Within HSE03, CuAl2S3I in Cm (uniaxially strained by +1.5% along [100]) is found to have a theoretical minimum direct energy gap of 2.630 eV.

NbCoSe2 in P-4m2 (+1.2% equibiaxial strain in (001)) was studied in HSEsol, where its max. atomic spin moment ms equals 1.839 μ_B.

CaMgO4 in R-3 (P-1 order with 50% unlike pairs) was studied in LAK, where its electron effective mass m* equals 1.19 m0.

Sr3SnS in Pm-3m was studied in r²SCAN, where its isotropic Poisson ratio (VRH) equals 0.208, its polycrystalline longitudinal elastic wave velocity vl equals 4.256 km/s, its S-wave velocity of the polycrystalline material equals 2.583 km/s and its Debye temperature ΘD from the average sound velocity equals 257.3 K.

Within HSE06, CrTiH5 in Immm is found to have a density of states within about 0.2 eV of the Fermi energy of 0.149 states/eV per atom and a max. atomic spin moment ms of 2.704 μ_B.

Within PBEsol, GeS2 in I-42d (uniaxially strained by +1.5% along [001]) is found to have an atomic volume of 23.4 Å3/atom. Experiment gives unstrained GeS2 (I-42d) a volume of 22.88 Å³/atom (diffraction).

Ca2MnI6 in P-31m was studied in LDA (remark: doubtful), where its electron effective mass m* equals 2.34 m0.

CaGa2SiO6 in Cc was studied in r²SCAN, where its atomic volume equals 11.2 Å3/atom.

Within HSEsol+SOC, CaBr2 in Pnma is found to have a theoretical bandgap of 5.76 eV.

Within PBEsol, Pt3Ni4 in R3 is found to have a S-wave velocity of the polycrystalline material of 2.411 km/s and a Debye temperature ΘD from the average sound velocity of 346.3 K.

Within vdW-DF-C09, CrCu2Pd in Fm-3m (remark: not the ground state) is found to have a net spin moment of 1.00 Bohr magnetons per atom.

Within r²SCAN, Ag2ZnGeS2Se2 in Fmm2 is found to have a theoretical minimum direct energy gap of 0.417 eV.

PbGd2NiO5 in Immm was studied in PBEsol, where its atomic volume equals 13.3 Å3/atom.

Within PBEsol, RbIrSbO6 in P312 (+5.4% [11-20]/[0001] shear strain) is found to have a density of states within about 0.2 eV of the Fermi energy of 0.654 states/eV per atom, a spin polarisation in the vicinity of the Fermi level of 36.23 % and a max. atomic spin moment ms of 0.744 μ_B.

AlB2-type TaB2 in P6/mmm (-1.5% axial strain along [0001] at fixed cross-section) was studied in MVS, where its density of states within about 0.2 eV of the Fermi energy equals 0.334 states/eV per atom and its mean Fermi velocity ⟨vF⟩ equals 8.698 10⁵ m/s.

zinc-blende BeS in F-43m (-1.5% equibiaxial strain in (111)) was studied in DD-RSH-CAM, where its theoretical minimum direct energy gap equals 7.092 eV.

Au3CuSn3 in R-3 was studied in rev-vdW-DF2, where its density of states within about 0.4 eV of the Fermi energy equals 0.349 states/eV per atom.

Cd4ZnS5 in I-4m2 (-2.4% biaxial strain in the (001) plane, other dimensions held) was studied in PBEsol, where its optical absorption threshold at 10 per micron equals 2.861 eV, its optical reflectivity at a wavelength of 589 nm equals 21.37 %, its RI at 589 nm equals 2.692, its RI at 193 nm equals 2.245 and its extinction coefficient κ (λ = 193 nm) equals 1.907.

Hf5Pt4Au in P4/mmm (fixed Ti5Pt4Au cell) was studied in r²SCAN, where its bulk modulus equals 321 GPa.

Within PBEsol, UAsS in I4/mmm is found to have a net spin moment of 0.71 Bohr magnetons per atom. As measured, UAsS (P4/nmm) has a saturation moment per atom of 0.39 μB (4.2 K, spontaneous moment from easy-axis magnetisation).

Within r²SCAN, wurtzite HgSe in P63mc is found to have an atomic volume of 29.7 Å3/atom. Experimentally, HgSe (F-43m) has a volume of 28.07 Å³/atom (diffraction).

TiV3C3 in R3m (+1.5% equibiaxial strain in (0001)) was studied in GAM, where its density of states within about 0.2 eV of the Fermi energy equals 0.732 states/eV per atom, its strain energy Es equals 4.624 meV/atom and its half-trace of the in-plane stress tensor (compression negative) equals 5.113 GPa.

Within PBEsol, RhAg3Cu4 in P2/m is found to have a minimum optical phonon frequency ω_min at the Γ point (imaginary modes negative) of 49.35 cm-1.

Sc3As2Te in P-3m1 was studied in LDA, where its density of states within about 0.2 eV of the Fermi energy equals 0.295 states/eV per atom.

Mo2CoPtAl8 in R3 (-3% equibiaxial strain in (10-10)) was studied in vdW-DF-cx, where its density of states within about 0.4 eV of the Fermi energy equals 0.380 states/eV per atom.

LaCo2 in Fd-3m (spin polarization neglected) was studied in PBEsol, where its total energy with respect to the ferromagnetically initialised solution equals -0.21 meV per Co atom.

Sn3Ge2SiN8 in R3m (+1% axial strain along [1-100] at fixed cross-section) was studied in PET-OMat-S (machine-learned potential), where its strain energy Es equals 1.334 meV/atom and its tension-positive uniaxial stress equals 3.695 GPa.

Within SG4, Nb4Ir3Pt in P2/m (at 2.5 GPa) is found to have an atomic volume of 15.5 Å3/atom.

PbSb2O6 in Pmma was studied in MACE-MPA-0 (machine-learned potential), where its Hill shear modulus equals 30.66 GPa, its Hill Young's modulus EH equals 82.85 GPa, its isotropic Poisson ratio (VRH) equals 0.351, its polycrystalline longitudinal elastic wave velocity vl equals 4.348 km/s, its S-wave velocity of the polycrystalline material equals 2.082 km/s and its Debye temperature ΘD from the average sound velocity equals 287.4 K.

Sc2MnTiO6 in R3 was studied in PBEsol+DMFT, where its largest screened d-shell local moment in the paramagnetic phase equals 4.787 μ_B and its largest instantaneous d-shell moment m_inst equals 4.810 μ_B.

AuBGeS4 in I-4 was studied in PET-MAD-S 1.6 (machine-learned potential), where its formation enthalpy equals -0.33 eV per atom.

Within revPBE0, SrAu2GeO4 in I222 is found to have a theoretical bandgap of 2.13 eV.